According to GGA-PBEsol, Gd2MoO6 [I-42m, tetragonal] has a computed band gap of 3.12 eV. As measured, Gd2MoO6 (C2/c) has a band gap of 3.28 eV (powder, absorption edge from reflection spectrum). According to EAM (force field), Ti2W3 [R-3m] has a volume per atom of 16.7 Å^3/atom. According to MACE-MPA-0 (machine-learned potential), SrZnGe2O6 [R-3, rhombohedral] has a bulk elastic modulus of 106 GPa. According to GGA-PBEsol, Y2ZnSnO6 [C2/m, monoclinic] (7.5 GPa) has a median of the optical transition energies of 8.355 eV.